Computed values

ZnNiNa2O4 (No. 10), +2.4% strain applied along the [100] axis
functional: HISS
remark: doubtful
calculated electronic band gap: 1.79 eV

ZnCoBa2N (No. 123)
functional: HSE06
volume per atom: 23.6 Å³/atom

Ti5MoCo4 (P4/mmm), +0.75% biaxial strain in the (110) plane
functional: MACE-MPA-0 (machine-learned potential)
remark: without LO-TO splitting
highest-frequency Γ mode without LO–TO splitting: 309 cm⁻¹

CdO (P42/mnm)
functional: LDA
volume per atom: 16.1 Å³/atom
experimental value: CdO (Fm-3m): volume = 12.94 Å³/atom (diffraction)